DFT results

Within r2SCAN meta-GGA, La4Mg intermetallic (I4/mmm) is found to have an atomic volume of 35.8 Å3/atom.
double perovskite Ba2CaIrO6 was studied in r2SCAN meta-GGA, where its atomic volume equals 14.7 Å3/atom. In experiments on Ba2CaIrO6 (Fm-3m), the volume is 14.63 Å³/atom (298 K, diffraction).
Within r2SCAN+U, copper magnesium iron oxide (Cu3MgFe2O8) (C2/m) is found to have an atomic volume of 10.2 Å3/atom.
ScHf2Sb (Cmcm) was studied in DFT (PBEsol), where its atomic volume equals 22.2 Å3/atom.
Within r2SCAN+rVV10, Hg2CdTe2S (Cmc21) is found to have an atomic volume of 31.2 Å3/atom.
Within r2SCAN meta-GGA, titanium nickel silicide (Ti16NiSi31) (C2) is found to have an atomic volume of 14.0 Å3/atom.
Mg2IrGa intermetallic (Fm-3m) was studied in r2SCAN meta-GGA, where its atomic volume equals 15.8 Å3/atom.
Within r2SCAN+rVV10, As1 Ga1 S1 Zn1 (Pmm2) is found to have an atomic volume of 21.1 Å3/atom.
Within r2SCAN meta-GGA, strontium palladium silicide (Sr2Pd12Si7) (P-6) is found to have an atomic volume of 16.0 Å3/atom.
pyrite-type FeTe2 (Pa-3) was studied in DFT (PBEsol), where its atomic volume equals 19.6 Å3/atom. As measured, FeTe2 (Pnnm) has a volume of 21.44 Å³/atom (diffraction).
Within r2SCAN+rVV10, strontium tin phosphide (SrSn2P2) (R-3m) is found to have an atomic volume of 25.7 Å3/atom.
Within r2SCAN+rVV10, Cu3 Sb1 Te3 (R-3) is found to have an atomic volume of 24.2 Å3/atom.
Ba1 Bi1 Ca1 Gd1 O6 (P-1) was studied in r2SCAN meta-GGA, where its atomic volume equals 15.2 Å3/atom.
Within DFT (PBEsol), vanadium rhodium aluminum carbide (V64RhAl31C32) (P-6m2) is found to have an atomic volume of 11.7 Å3/atom.
Within r2SCAN+U, norbergite-type Fe3BO6 is found to have an atomic volume of 9.6 Å3/atom. In experiments on Fe3BO6 (Pnma), the volume is 9.60 Å³/atom (diffraction).
Within r2SCAN meta-GGA, titanium tin oxide (Ti5Sn3O) (P63/mcm) is found to have an atomic volume of 16.6 Å3/atom.